## Ti6Ga2BC [#225]
HSE06 results
polycrystalline P-wave velocity: 7.787 km s⁻¹
transverse wave speed c_T in a polycrystalline solid: 4.724 km s⁻¹
Debye temperature (elastic): 637.0 K

## Ba3Ca3Bi2SbH3 [R32]
SCAN+rVV10 results
m_e*: 0.29 m₀

## Lu5YO9 [#157]
PBEsol results
hole effective mass (harmonic mean over directions): 0.863 m₀
G_VRH: 48.68 GPa
Young's modulus E in the Hill approximation: 132.7 GPa
elastic stiffness c11: 270.5 GPa
elastic stiffness c12: 156.8 GPa

## Na2HfI6 [#148]
rVV10 results
remark: without LO-TO splitting
highest optical phonon frequency at Γ: 160 cm-1

## K2ZrH6 [#189]
WC results
Debye temperature (elastic): 430.7 K

## LuZr3 [#187]
HSE06 results
Debye temperature (elastic): 291.4 K

## ordered K0.5Na0.5MgP [#99]
PBEsol results
atomic volume: 22.9 Å³/atom

## Ge4Si3C [#6]
SG4 results
DOS within ~0.2 eV of E_F: 0.172 states/eV per atom

## Al3P2As [#115]
PBEsol results
lowest optical phonon frequency at Γ (imaginary shown as negative): 75.01 cm-1

## PtS2Cl6 [#2], at 8 GPa
rVV10 results
atomic volume: 20.2 Å³/atom

## ThSe2Cl2 [#12], -1.5% biaxial strain in the (001) plane
r2SCAN+D3(BJ) results
remark: without LO-TO splitting
highest optical phonon frequency at Γ: 294 cm-1

## Ru3IrNi2 [#156]
PBEsol results
elastic stiffness c33: 511.9 GPa
elastic stiffness c44: 110.8 GPa
ν_H: 0.304
polycrystalline P-wave velocity: 6.028 km s⁻¹
transverse wave speed c_T in a polycrystalline solid: 3.201 km s⁻¹
Debye temperature (elastic): 457.1 K

## HfNbFe [#74]
PBEsol results
enthalpy of formation: -0.17 eV/atom

## Ir3Ni2 [#12]
r2SCAN results
mass per unit volume: 18.01 g/cm^3
⟨d_NN⟩: 2.582 Å
lattice constant a: 8.195 Å
lattice parameter b: 3.710 Å
c: 5.832 Å
conventional unit-cell parameter β: 133.8 degrees

## BeCd3S4 [#121]
SCAN results
calculated energy band gap: 2.06 eV

## PdCoSi2 [#4]
r2SCAN results
calculated energy band gap: 0.00 eV

## Hf2InC MAX phase [#194], at 4 GPa
HSE06 results
DOS within ~0.2 eV of E_F: 0.197 states/eV per atom

## Al4CO4 [#36]
SevenNet-0+D3(BJ) (machine-learned potential) results
atomic volume: 12.5 Å³/atom
measured: volume = 12.46 Å³/atom (diffraction)

## Li2CaMgBr5Cl [#1]
r2SCAN results
static dielectric constant ε_0: 9.0

## Y6C2NO3 [#12]
AM05 results
remark: doubtful: it includes the strain energy of another functional's geometry
alloy formation enthalpy from the R-3m parent compounds Y2NO and Y2CO: -32.19 meV atom⁻¹

## Ni3AgAu2In6 [R-3]
PET-MAD-S 1.6 (machine-learned potential) results
atomic volume: 19.7 Å³/atom

## HfTiMoNi [P4mm]
r2SCAN results
DOS within ~0.2 eV of E_F: 0.831 states/eV per atom
intraband plasma frequency ω_p (isotropic average): 4.627 eV
ħω_p,ab: 4.902 eV
free-carrier plasma energy in the c direction: 4.019 eV
direction-averaged ρλ: 9.954 10⁻¹⁶ Ω m²
ρλ perpendicular to the c-axis: 8.366 10⁻¹⁶ Ω m²

## NaO [#187]
PBEsol results
one-third of the trace of the high-frequency dielectric tensor: 2.621
long-wavelength index of refraction (isotropic average): 1.619

## SiTe2 [#15]
r2SCAN+D3(BJ) results
lattice constant a: 9.703 Å
c: 6.452 Å
mass per unit volume: 4.512 g/cm^3
⟨d_NN⟩: 2.522 Å
Te–neighbour distance averaged over the 2 closest atoms: 2.523 Å
measured: SiTe2 (CdI2 type, P-3m1): density = 4.39 g/cm³ (pycnometry)

## CaMn2P2 [#164], -1.5% uniaxial strain along [0001]
r2SCAN results
average strain perpendicular to the loading direction: 0.259 %

## ordered HfTe0.5Se1.5 [#8]
r2SCAN+D3(BJ) results
atomic volume: 26.9 Å³/atom

## Hf2Pd [I4/mmm]
PBEsol results
mass per unit volume: 13.70 g/cm^3
⟨d_NN⟩: 2.846 Å
lattice constant a: 3.255 Å
c: 10.60 Å
average nearest-neighbor distance at the 14-coordinate Hf site: 3.103 Å
measured: a = 3.251, c = 11.061 Å (X-ray powder diffraction)

## Heusler Ni2TiAl
HSE06 results
atomic volume: 12.5 Å³/atom

## InSbSnS [#160]
PBEsol results
enthalpy of formation: -0.20 eV/atom

## NaLiAgBi [#216]
PET-MAD-S 1.6 (machine-learned potential) results
remark: without LO-TO splitting
highest optical phonon frequency at Γ: 236 cm-1

## In2Au4AsBi [#139]
r2SCAN results
enthalpy of formation: -0.04 eV/atom

## YAuCu [#107]
PET-OMAD-S (machine-learned potential) results
elastic stiffness c44: 26.08 GPa
ν_H: 0.353
polycrystalline P-wave velocity: 3.705 km s⁻¹
transverse wave speed c_T in a polycrystalline solid: 1.766 km s⁻¹
Debye temperature (elastic): 222.9 K